Simulation summary

At the LDA level, PbHg3Se2Te2 in Pm, #6 (remark: doubtful: the gap is so narrow that the bands may be crossed or inverted) shows a calculated smallest direct gap of 0.140 eV.

At the HSE06@PBE level, InGa3Se4 in P3m1 shows a calculated smallest direct gap of 1.301 eV.

At the r2SCAN level, NaLiCl2 in P4/mmm (-4.5% biaxial strain in the (001) plane, other dimensions held) shows a calculated smallest direct gap of 6.599 eV.

According to RPBE, Sn8SSe7 in Cm, #8 has a calculated smallest direct gap of 0.842 eV.

According to HSE06@PBE, willemite-II Si3N4 in I-43d (-0.75% uniaxial strain along [111]) has a calculated smallest direct gap of 5.672 eV. As measured, unstrained Si3N4 (c (cubic), Fd-3m) has a band gap of 4.8 eV.

At the HSE06 level, a sheet of B2PN (+1.6% uniaxial strain along a shortest lattice vector, other dimensions held) shows a calculated smallest direct gap of 3.042 eV.

According to HSE06@PBE, a sheet of Bi2Te2Se (on the lattice of Bi2Te2S) has a calculated smallest direct gap of 1.827 eV.

At the GW (G₀W₀@PBE) level, demicheleite-(Cl) (BiSCl) shows a calculated smallest direct gap of 2.566 eV. In the lab, it shows a band gap of 1.89 eV (SbSI type).

According to r2SCAN+D3(BJ), GeSn2N4 in P2_1/m, #11 (+5.4% shear strain between [100] and [010]) has a calculated smallest direct gap of 1.071 eV.

According to r2SCAN, SnSi3 in P-4m2, #115 has a calculated smallest direct gap of 0.689 eV.

At the r2SCAN level, In2Si2O7 in Fd-3m, #227 (on the lattice of In2Ge2O7) shows a calculated smallest direct gap of 2.315 eV.

According to HSE06@PBE, CdHg5Te6 in C2, #5 (+2% biaxial strain in the (001) plane) has a calculated smallest direct gap of 1.221 eV.

At the PBE level, Y2ScNbO7 in Cm, #8 shows a calculated smallest direct gap of 4.268 eV.

At the PBEsol level, Zn2Sn2P3As in C2, #5 (-1% biaxial strain in the (010) plane) shows a calculated smallest direct gap of 0.576 eV.

At the HSEsol level, β-tridymite SiO2 shows a calculated smallest direct gap of 7.163 eV. In the lab, SiO2 (P42/mnm) shows an optical gap of 8.75 eV (single crystal, 290 K, optical absorption threshold).

At the HSE06@PBE level, Ga3PAsSb in Imm2 shows a calculated smallest direct gap of 1.003 eV.

At the HSE06@PBE level, beta-Sn3N4 in P63/m shows a calculated smallest direct gap of 1.299 eV. As measured, Sn3N4 (γ, spinel, Fd-3m) has a band gap of 1.55 eV.

According to LAK, Mg2ZnO3 in P63mc has a calculated smallest direct gap of 2.819 eV.

According to HSE06@PBE, AgLiClBr in P3m1, #156 has a calculated smallest direct gap of 3.374 eV.

At the PBE+D3(BJ) level, Ga2AlN3 in P3m1, #156 shows a calculated smallest direct gap of 2.287 eV. Measurements on Ga2AlN3 (alloy, P63mc) find a band gap of 4.09 eV (film, photoluminescence peak).

At the PBE+D3(BJ) level, AuTeI in P2_1/c, #14 shows a calculated smallest direct gap of 0.842 eV. When it is measured, the optical gap is 0.9 eV (approximate value, spectral reflectance).

According to BLYP, a 2D sheet of GeSnS2Se2 has a calculated smallest direct gap of 0.621 eV.

At the PBE level, SnSrTi2O6 in Fm-3m, #225 shows a calculated smallest direct gap of 1.567 eV.

According to PBEsol, a sheet of BiInSe2Te (-0.5% biaxial strain in its plane) has a calculated smallest direct gap of 1.107 eV.